Computed values

formula	space group	system	functional	remark	result	observed
VMn<sub>2</sub>	I4/mmm, No. 139	double counting: fixed, bands: pbesol, kelvin: 600	PBEsol+DMFT at 600 K with a fixed double counting, paramagnetic	-	PM-state E<sub>gap</sub> (DMFT) 0.0 eV; DFT+DMFT mass enhancement factor 1.45; γ per formula unit (DMFT) 12.4 mJ/(mol K²); largest long-time local moment (z component, paramagnetic DMFT) 0.41 Bohr magnetons; largest instantaneous local magnetic moment along one axis from DMFT 1.99 Bohr magnetons	-
BaSrTc<sub>2</sub>O<sub>6</sub>	I4/mmm, No. 139	-	HSE06	-	atomic volume 13 Å³/atom	-
CuIrO<sub>2</sub>	P-1, No. 2	-	r2SCAN	-	atomic volume 11 Å³/atom	-
CoGaVO<sub>4</sub>	Imma, No. 74	-	r²SCAN+U	-	crystal density 5.46 g cm⁻³; energy above the convex hull of competing phases 13 meV per atom	-
FePdPt	Cmmm, No. 65	-	r2SCAN	-	net magnetization 1.3 Bohr magnetons per atom	-
Fe2Ga3Al5	Cm	-	r2SCAN	-	maximum local magnetic moment 1.40 Bohr magnetons; ferromagnetic stabilization energy relative to the lowest competing magnetic order -12 meV per magnetic atom	-
MgCoCuZn<sub>2</sub>As<sub>3</sub>	R3m, No. 160	-	r²SCAN+rVV10	-	maximum local magnetic moment 1.75 Bohr magnetons; saturation magnetisation μ_0M_s 0.00 T; magnitude of the spin polarisation P at the Fermi energy 0.00 %; ferromagnetic stabilization energy relative to the lowest competing magnetic order -9 meV per magnetic atom	-
RuV2O6	P21	-	r²SCAN+U	-	crystal density 5.45 g cm⁻³; energy above the convex hull of competing phases 18 meV per atom	-
HgBeO<sub>2</sub>	Pna2<sub>1</sub>, No. 33	-	r²SCAN+rVV10	-	crystal density 9.31 g cm⁻³; energy above the convex hull of competing phases 132 meV per atom; energy of cohesion 4.18 eV atom⁻¹	-
IrV<sub>2</sub>O<sub>7</sub>	Pnma, No. 62	-	r²SCAN+rVV10	-	net magnetization 0.0 Bohr magnetons per atom	-
VCr<sub>2</sub>AlC<sub>2</sub>	P6<sub>3</sub>/mmc, No. 194	-	r2SCAN	-	E<sub>form</sub> -0.3 eV atom⁻¹	-
ZnNiFeGaO<sub>5</sub>	P3m1, No. 156	-	r²SCAN+U	-	atomic volume 11 Å³/atom	-
B2O3	P1	-	r²SCAN+rVV10	-	E<sub>form</sub> -2.5 eV atom⁻¹	B2O3 (phase not stated): formation enthalpy -1273.5 kJ/mol, or -2.6398 eV/atom (298.15 K)
Ca<sub>5</sub>GeP<sub>2</sub>	C2, No. 5	-	r2SCAN	-	crystal density 2.60 g cm⁻³; energy above the convex hull of competing phases 22 meV per atom; energy of cohesion 3.72 eV atom⁻¹	-
MnCr2VTe6	P-31m	-	r²SCAN with spin-orbit coupling, self-consistent	-	magnetic anisotropy energy density K calculated self-consistently with r²SCAN 3.64 MJ/m³; self-consistent r2SCAN magnetic anisotropy energy per magnetic atom 1.435 meV	-
Hf<sub>3</sub>Mn<sub>2</sub>GaN	Fd-3m, No. 227	-	PBEsol	-	crystal density 12.07 g cm⁻³; energy above the convex hull of competing phases 62 meV per atom; DOS at the Fermi level 0.83 per eV per atom	-
LaMnSi<sub>2</sub>	Cmcm, No. 63	-	r2SCAN	-	maximum local magnetic moment 3.50 Bohr magnetons; saturation magnetisation μ_0M_s 0.00 T; magnitude of the spin polarisation P at the Fermi energy 0.00 %; ferromagnetic stabilization energy relative to the lowest competing magnetic order -81 meV per magnetic atom	ordered moment 2.07 μB (TbFeSi2 type, for Mn, neutron diffraction), saturation moment per atom 0.45 μB (powder, 4.2 K, magnetisation extrapolated to infinite field)
LiInS	P4/nmm, No. 129	-	r²SCAN+rVV10	-	E<sub>form</sub> -0.8 eV atom⁻¹	-
Ti3OsIr	C2/m	-	r2SCAN	-	maximum local magnetic moment 1.00 Bohr magnetons; saturation magnetisation μ_0M_s 0.00 T; magnitude of the spin polarisation P at the Fermi energy 0.00 %; ferromagnetic stabilization energy relative to the lowest competing magnetic order -31 meV per magnetic atom	-
Li<sub>3</sub>WO<sub>4</sub>(OH)	P6<sub>3</sub>mc, No. 186	(10-10) facet	r2SCAN	may be polar	surface energy per unit area 1.4 J/m^2	-
Mo<sub>5</sub>O<sub>14</sub>Cl<sub>2</sub> (0 0 1)	P2<sub>1</sub>, No. 4	-	r²SCAN+rVV10	-	surface energy per unit area 0.1 J/m^2	-
MnO	Pm-3n, No. 223	-	r²SCAN+U	-	net magnetization 0.0 Bohr magnetons per atom	-
CuInSn<sub>2</sub>SiN<sub>4</sub>	Pc, No. 7	-	r²SCAN+rVV10	-	crystal density 6.13 g cm⁻³; energy above the convex hull of competing phases 159 meV per atom; energy of cohesion 4.42 eV atom⁻¹	-
Ba2SrGe2	Pnma	-	r2SCAN	-	crystal density 4.77 g cm⁻³; energy above the convex hull of competing phases 41 meV per atom; energy of cohesion 3.37 eV atom⁻¹	-
RuPd<sub>3</sub>P<sub>5</sub>	Cc, No. 9	-	r²SCAN+rVV10	-	crystal density 6.78 g cm⁻³; energy above the convex hull of competing phases 84 meV per atom; energy of cohesion 4.68 eV atom⁻¹; DOS at the Fermi level 0.18 per eV per atom	-
Y2Ge3N6	Fdd2	-	r2SCAN	-	atomic volume 14 Å³/atom	-
Fe<sub>8</sub>Ga<sub>3</sub>O<sub>16</sub>	Cmc2<sub>1</sub>, No. 36	-	r²SCAN+U	-	calculated direct band gap 0.67 eV	-
BaNiN	Pnma, No. 62	-	r2SCAN	-	calculated electronic band gap 0.0 eV	-
Cu<sub>3</sub>HgMnSbO<sub>6</sub>	C2, No. 5	-	r²SCANh	-	calculated electronic band gap 1.1 eV	-
Cr<sub>2</sub>MnGe	P4/mmm, No. 123	-	r2SCAN	-	calculated electronic band gap 0.0 eV	-
Ti<sub>3</sub>TcO<sub>8</sub>	C222, No. 21	-	r2SCAN	-	shear modulus G 62 GPa; elastic modulus (E) 168 GPa	-
NiMnTi2N4	Pmmn	-	r2SCAN	-	crystal density 5.07 g cm⁻³; energy above the convex hull of competing phases 77 meV per atom; energy of cohesion 5.62 eV atom⁻¹; DOS at the Fermi level 0.27 per eV per atom	-